Simulation summary

PBE gives Al$_4$GeO$_8$ (C2/m) a calculated largest energy gap near the Fermi level of 3.704 eV and a calculated E$_{LUMO}$ − E$_{HOMO}$ of 3.704 eV.
r²SCAN gives ordered Sn$_{0.75}$Si$_{0.25}$O$_2$ (C2) an avg. distance from Sn to its 4 NNs of 2.052 Å.
r²SCAN predicts that Ga2Al3PSb4 (R3m) has an E$_{form}$ of -0.29 eV/atom.
PBEsol predicts that a (001) slab of tantalum disilicide (thickness ~8 Å, Al replacing the outermost Si atoms) has a work function of 3.18 eV.
rev-vdW-DF2 predicts that a two-dimensional crystal of MgP$_2$SnS$_6$ (C2) (thickness of 2 layers) (remark: doubtful) has a harmonic mean of the directional hole effective masses of 0.848 mₑ.
PBEsol predicts that oxygen incorporated on the nitrogen sublattice (next to 3 Ga and 3 Sc) in ScInGaN$_3$ (P3m1) (3.7% O doping) has a calculated largest energy gap near the Fermi level of 1.630 eV and a calculated E$_{LUMO}$ − E$_{HOMO}$ of 0.000 eV.
r²SCAN gives CdZn$_2$O$_3$ (R3) an effective mass of electrons of 0.13 mₑ.
MACE-MPA-0 (machine-learned potential) predicts that iron incorporated on the palladium sublattice in LiPd$_2$Cu (Fm$\bar{3}$m) (1/16 substitution) has a ΔE$_{sub}$ of 1.10 eV.
PBE+D3(BJ) gives a two-dimensional crystal of platinic oxide (P6$_3$mc) (thickness of 2 layers) an average nearest-neighbor distance ⟨d$_{NN}$⟩ of 2.046 Å, an out-of-plane distance between the outermost atoms of 6.183 Å and a mean interlayer distance of 4.286 Å.
Experiment gives Sb2SeTe2 (alloy, R-3m) a band gap of 0.42 eV (98 K, FTIR). RPBE+D3 gives Sb2SeTe2 (Cm) a calculated energy band gap of 0.23 eV.
PBEsol gives ZrSn$_3$AsTe$_7$ (R$\bar{3}$m) (pair in the middle configuration) a shortest As–As distance of 5.654 Å.
When CoSi2 (Fm-3m) is measured, the work function is 4.77 eV (photoemission in ultrahigh vacuum). revPBE gives fluorite-type cobalt disilicide(110) surface (Fm$\bar{3}$m) (thickness t = 9.4 Å) a work function of 4.78 eV.
r²SCAN gives MgCdGe$_2$As$_4$ (I$\bar{4}$) a cell volume per atom of 25.0 Å³ per atom.
PBE+D3(BJ) predicts that a (010) slab of elemental gallium (thickness ~12 Å, As replacing the outermost Ga atoms) has an electronic density of states near the Fermi level (within about 0.2 eV) of 0.389 states/eV per atom.
r²SCAN gives nitrogen incorporated on the carbon sublattice (site 1 of 6) in NbSiC$_2$ (P3m1) (5.56% N doping) an electronic density of states near the Fermi level (within about 0.4 eV) of 0.173 states/eV per atom.
PBE+D3(BJ) predicts that a two-dimensional crystal of HfZrAs$_2$Br$_2$ (P2/m) (thickness of 2 layers) has a work function of 4.85 eV.